Simulation summary

Compound & Symmetry & System & Method & Remark & Volume [Å³/atom] & experiment \\
\hline
MnO2 & P42nm & +1% biaxial strain in the (001) plane & PET-OMat-S+D3(BJ) (machine-learned potential) & - & 9.8 & unstrained MnO2 (P42/mnm): volume = 9.30 Å³/atom (diffraction) \\
cubic BTO & Pm$\bar{3}$m & - & PET-OMAD-S (machine-learned potential) & - & 12.6 & volume = 12.86 Å³/atom (diffraction) \\
Al2 N1 P1 & P3m1 & - & PBEsol & - & 15.0 & - \\
Mg7 S1 Se1 Te5 & Cm & - & r2SCAN & - & 30.7 & - \\
InGa3P3Sb & Pmm2 & - & PBE & - & 24.1 & - \\
IrNi5Cu2Al8 & Cmmm & +2.4% uniaxial strain along [100] & PBEsol & - & 12.3 & - \\
Re1 Te4 W1 & P$\bar{6}$m2 & - & rev-vdW-DF2 & - & 25.6 & - \\
Hf1 O6 Pb2 Sn1 & Pmm2 & - & MACE-MPA-0 (machine-learned potential) & - & 14.5 & - \\
Ba1 Hf3 O6 & R32 & - & SevenNet-l3i5 (machine-learned potential) & doubtful: it relaxed to a cell whose proportions differ from the given one's by over 8% & 13.9 & - \\
niobium disulfide & R$\bar{3}$m & - & GFN1-xTB (tight binding) & - & 16.0 & - \\
Sn3GeO8 & P2/m & - & MACE-MPA-0 (machine-learned potential) & - & 11.8 & - \\
ordered Sn$_{0.25}$Si$_{0.25}$Ge$_{0.5}$ & R3m & -0.8% biaxial strain in the (0001) plane & GFN1-xTB (tight binding) & - & 25.3 & - \\
C1 Hf1 N1 Nb1 & P2$_1$/m & - & r2SCAN & - & 11.5 & - \\
Ag1 K5 S3 & P$\bar{6}$2m & -1.5% biaxial strain in the (0001) plane & LDA & - & 28.8 & - \\
SrCaPt3O8 & R3m & - & SevenNet-0 (machine-learned potential) & - & 14.2 & - \\
PbSnO2S & P4/mmm & - & PBE & - & 17.6 & - \\
Ba1 Ca1 Mn2 O6 & P4/mmm & +1.5% biaxial strain in the (001) plane & PET-OMat-S (machine-learned potential) & not the ground state & 12.2 & - \\
Al1 Ga1 O3 & Cm & +2% biaxial strain in the (001) plane & PBEsol & - & 10.3 & - \\
Al1 C1 N1 Zr1 & P4/mmm & - & PBEsol & - & 11.0 & - \\
Ga1 In2 P3 & Imm2 & - & rev-vdW-DF2 & - & 24.4 & - \\
Cr1 Cu1 O4 Ta1 & P4$_1$22 & - & PBE+U & - & 13.5 & - \\
alpha-cristobalite silica & - & - & PBEsol & - & 14.9 & volume = 14.35 Å³/atom (diffraction) \\
2H-WSe2 & P63/mmc & +3% biaxial strain in the (0001) plane & PBE+D3(BJ) & - & 20.8 & unstrained WSe2 (P63/mmc): volume = 20.15 Å³/atom (diffraction) \\
10H-zinc sulphide & - & -0.5% uniaxial strain along [11-20] & r2SCAN & - & 19.5 & unstrained ZnS (10-layer polytype, P63mc): volume = 19.76 Å³/atom (diffraction) \\